With GGA-PBE, we obtain for orthorhombic HfZr3O8 [Amm2] a cell parameter a of 3.615 Å, a lattice parameter b of 7.226 Å, a c of 10.54 Å, a ρ_calc of 7.001 g/cm3 and an avg. NN distance rNN of 2.074 Å.

Calculations on monoclinic Al2RuFeO6 [C2/m] with GGA-PBEsol yield a volume of 11 Å³ per atom.

Calculations on trigonal SbGa3Al2N6 [P3m1] with r²SCAN yield a volume of 12 Å³ per atom.

With GGA-PBEsol, we obtain for trigonal RuAl2 [P-3m1] (remark: doubtful: differences from other cells or methods may come from unequal k-meshes, smearings or other settings; without LO-TO splitting) a highest Γ-point phonon frequency of 350 cm⁻¹.

With GGA-PBEsol, we obtain for orthorhombic ZnSb a volume of 24 Å³ per atom. Experimentally, it has a volume of 24.41 Å³/atom (diffraction).

With rVV10, we obtain for trigonal PtSeTe [P3m1] (under 2 GPa) a computed Eg of 0.0 eV.

With PBE+D3(BJ), we obtain for trigonal Mo4S5Se3 [P3m1] ((0001) biaxial strain, ε = -1.2%) a computed Eg of 0.3 eV.

With PBE+D3(BJ), we obtain for MgGeO2 [Amm2] a formation enthalpy of -1.7 eV per atom.

Calculations on tetragonal ScSi2TaO8 [I-4] with DFT-LDA yield a computed Eg of 3.4 eV.

Calculations on a 2D form of HfNI (under an in-plane biaxial strain of +2%) with GGA-PBE yield an energy difference ΔE with respect to the unstrained lattice of 10.49 meV/atom and an average in-plane stress (tensile positive) of 4.008 N/m.

Calculations on zinc blende AlAs ((110) biaxial strain, ε = -4.5%) with GGA-PBE yield a static εr of 11. Experiment gives unstrained AlAs (zincblende, F-43m) a static permittivity of 10.1 (300 K).

Calculations on monoclinic SnCO4 [C2] (under 7.5 GPa) with GGA-PBEsol yield a ρ_calc of 5.486 g/cm3, an avg. NN distance rNN of 1.592 Å and a Sn-site bond length averaged over the 4 nearest neighbours of 2.077 Å.

Calculations on hexagonal WN [P63/mmc] with MACE-MPA-0 (machine-learned potential) yield a volume of 10 Å³ per atom. In the lab, WN (P-6m2) shows a volume of 10.23 Å³/atom (diffraction).

Calculations on monoclinic Pb2Sn3C5 [C2] with MACE-MPA-0 (machine-learned potential) yield a min. optical phonon freq. at Γ (imag. as negative) of 69.90 cm⁻¹.

With GGA-PBE, we obtain for orthorhombic MnZnTiO4 [Imma] a formation enthalpy of -2.1 eV per atom.

Calculations on tetragonal Mg3SSe2 [I-4m2] with MACE-MPA-0 (machine-learned potential) yield a volume of 26 Å³ per atom.

With HSE06@PBE, we obtain for K2NaAlF6 [Fm-3m] (-2.25% biaxial strain in the (111) plane) a computed smallest valence-to-conduction band gap at the same k-point of 9.578 eV.

With DFT-LDA, we obtain for hexagonal HoB2 [P6/mmm] ((0001) biaxial strain, ε = +2%) a net spin moment of 1.4 μ_B/atom. As measured, HoB2 (P6/mmm) has a net moment of 3 μB/atom (in a field of 5 T, at 2 K, by magnetisation, on a single crystal).

Calculations on cubic MgAgAuSn [F-43m] with GGA-PBEsol (remark: doubtful) yield a mean Fermi speed of 9.052 10⁵ m/s.

Calculations on orthorhombic Cd3ZnTe2Se2 [Amm2] (uniaxial [001] strain of -1.2%) with GGA-PBEsol yield a volume of 29 Å³ per atom.

Calculations on tetragonal Mg6AuCu [P4/mmm] with PET-OMat-S (machine-learned potential) yield a B0 of 48 GPa.

With GGA-PBEsol, we obtain for monoclinic HfZrO4 [P21] a volume of 11 Å³ per atom.

Calculations on rhombohedral Li2SbTaO6 [R3] with GGA-PBE yield a volume of 12 Å³ per atom.

Calculations on cubic TaO2 [Pa-3] with rVV10 yield a mean density of states in a window of roughly ±0.4 eV centred on EF of 0.832 states/eV per atom.